{"compound": "IrCoNiSi6", "space_group": "I4mm", "method": "SevenNet-l3i5 (machine-learned potential)", "compression modulus [GPa]": 167}
{"compound": "TiO2 (titanium dioxide)", "space_group": "P42/nmc", "system": "in the ZrO2 lattice", "method": "HSE03", "theoretical direct band gap [eV]": 3.164, "experiment": "unstrained TiO2 (anatase, I41/amd): smallest direct gap 3.5 eV"}
{"compound": "CaMgCl4", "space_group": "C2/m", "system": "C2/m order with 50% unlike pairs", "method": "PBE+D3(BJ)", "compression modulus [GPa]": 19}
{"compound": "cubic Laves phase ScAl2", "method": "GGA-PBE", "Voigt-Reuss-Hill Poisson ratio ν_VRH": 0.190, "vL (polycrystal) [km s⁻¹]": 7.743, "speed of sound (shear waves, polycrystal) [km s⁻¹]": 4.792, "Debye temperature from elastic wave velocities [K]": 598.2}
{"compound": "LaNbSi2", "space_group": "Pmn21", "system": "in the ScNbSi2 lattice", "method": "GGA-PBE", "total DOS at the Fermi energy [states/eV per atom]": 0.439}
{"compound": "CuPd2AuSn2", "space_group": "P-3m1", "method": "PET-OMat-S (machine-learned potential)", "elastic constant C11 [GPa]": 138.5, "elastic constant C12 [GPa]": 112.8, "elastic constant C13 [GPa]": 77.74, "elastic constant C33 [GPa]": 176.0, "elastic constant C44 [GPa]": -2.44}
{"compound": "Se (selenium)", "space_group": "P3121", "method": "DFT-LDA", "remark": "doubtful: the gap is so narrow that the bands may be crossed or inverted", "theoretical direct band gap [eV]": 0.169, "experiment": "smallest direct gap 1.95 eV (at an unstated temperature)"}
{"compound": "LiCo2O4", "space_group": "Imma", "method": "GGA-PBEsol", "remark": "not the ground state; doubtful", "highest spin moment of any atom [μB]": 2.162}
{"compound": "Ni3Sb", "space_group": "P63/mmc", "method": "r²SCAN", "lowest optical-branch frequency at the BZ center (negative for an imaginary mode) [cm^-1]": 103.5}
{"compound": "rock-salt RbBr", "space_group": "Fm-3m", "system": "at 2 GPa", "method": "GW (G0W0 from PBE)", "theoretical direct band gap [eV]": 6.936, "experiment": "RbBr (rock salt, Fm-3m) at ambient pressure: band gap 7.2 eV (mostly low-temperature values)"}
{"compound": "TlI (thallium iodide)", "system": "isolated sheet, under an in-plane biaxial strain of +1.5%", "method": "GGA-PBE", "energy difference ΔE with respect to the unstrained lattice [meV/atom]": 2.282, "avg. in-plane σ2D (tension > 0) [N/m]": 0.361}
{"compound": "ordered In0.5Ga1.5O3", "space_group": "Cm", "system": "under 3 GPa", "method": "DFT-LDA", "cell volume per atom [Å^3/atom]": 10.6}